Compound & Symmetry & System & Functional & Remark & Work function [eV] & measured \\
\hline
tetragonal LaC2 & I4/mmm & (001) surface, 6.5 Å film & DFT (LDA) & - & 4.34 & - \\
rhombohedral AlMg(11-20) & No. 166 & film 9.1 angstroms in thickness & DFT-PBE & - & 3.51 & - \\
orthorhombic Sn$_8$ZnNi(100) & No. 21 & film 12.9 angstroms in thickness & r2SCAN+rVV10 & - & 4.31 & - \\
monoclinic Cu$_5$Ni(010) & No. 12 & film 3.6 angstroms in thickness & DFT-PBEsol & - & 4.92 & - \\
Cr & Im-3m & (001) surface, 5.6 Å film & DFT-PBEsol & doubtful & 4.19 & Cr (Im-3m): work function = 4.4 eV (Richardson-Dushman fit, thermionic emission) \\
HfTiSi4 & F222 & (110) surface, 8.5 Å film & rev-vdW-DF2 & - & 4.36 & - \\
L12 Pt$_3$Mn(111) & - & film 11.3 angstroms in thickness & DFT-r2SCAN & - & 5.15 & - \\
monoclinic Nb$_2$As$_3$P(010) & No. 8 & film 8.3 angstroms in thickness & r2SCAN+D3(BJ) & doubtful & 4.55 & - \\
Heusler-type trimanganese silicide(110) & - & film 5.9 angstroms in thickness & DFT-PBEsol & doubtful & 4.93 & - \\
Be2Cd3S4Te & I-4m2 & (100) surface, 5.8 Å film & PBE+D3(BJ) & doubtful & 4.08 & - \\
CuS & - & sheet & PBE+D2 & - & 4.83 & - \\
trigonal MoNbN$_2$(11-20) & No. 156 & film 4.4 angstroms in thickness & DFT-PBE & - & 3.78 & - \\
rhombohedral YKF$_2$I$_2$ & No. 160 & sheet, 2L & DFT-HSE06 & doubtful & 7.11 & - \\
tetragonal MoGeSi(110) & No. 107 & film 4.6 angstroms in thickness & optB88-vdW & - & 4.42 & - \\
Ta2TiC3 & P-3m1 & (10-10) surface, 10.8 Å film & WC & - & 4.11 & - \\
hexagonal Pb$_2$W(0001) & No. 180 & film 7.6 angstroms in thickness & DFT-PBE & - & 4.17 & - \\
trigonal PtMnTe$_2$(10-10) & No. 164 & film 3.7 angstroms in thickness & DFT-PBE & - & 4.49 & - \\
hcp Cd & P63/mmc & (10-10) surface, 12.7 Å film & r2SCAN+rVV10 & - & 4.23 & Cd (hexagonal close packed, P63/mmc): work function = 4.22 eV \\
monoclinic Zr$_4$CN$_3$(010) & No. 12 & film 4.9 angstroms in thickness & DFT-r2SCAN & - & 2.91 & - \\
cubic GaAuLi$_2$(110) & No. 216 & film 6.5 angstroms in thickness & WC & - & 3.69 & - \\
Zr2Si & I4/mcm & (101) surface, 4.1 Å film & DFT-PBE & - & 3.44 & - \\
zincblende hafnium(IV) carbide(110) & - & film 5.4 angstroms in thickness & DFT (LDA) & - & 3.31 & HfC (Fm-3m): work function = 4.63 eV \\
orthorhombic TiZrSi$_2$(100) & No. 31 & film 3.7 angstroms in thickness & DFT (LDA) & - & 4.25 & - \\
orthorhombic Co$_2$MoNb$_3$(110) & No. 42 & film 4.2 angstroms in thickness & DFT-PBEsol & - & 4.19 & - \\
ZnIn2 & I4/mcm & (101) surface, 4.3 Å film & DFT-PBE & - & 3.99 & - \\
monoclinic Co$_2$GeSi(100) & No. 4 & film 4.5 angstroms in thickness & DFT-PBEsol & - & 4.62 & - \\
PtPdTe4 & P21/c & (001) surface, 13.3 Å film & DFT-r2SCAN & - & 4.64 & - \\
orthorhombic Al$_2$CuMg(001) & No. 63 & film 7.0 angstroms in thickness & DFT (LDA) & - & 4.12 & - \\
rhombohedral CuCoSi$_4$(11-20) & No. 166 & film 5.8 angstroms in thickness & DFT-PBEsol & - & 5.00 & - \\
Si3C2Ge & I-4m2 & (100) surface, 8.2 Å film & DFT-PBEsol & - & 4.53 & - \\
rhombohedral GeBi$_2$SeTe$_3$ & No. 160 & sheet, 1-layer-thick film & rev-vdW-DF2 & doubtful & 5.03 & - \\
orthorhombic NbTa$_2$Si$_6$(001) & No. 21 & film 6.6 angstroms in thickness & DFT-r2SCAN & - & 4.21 & - \\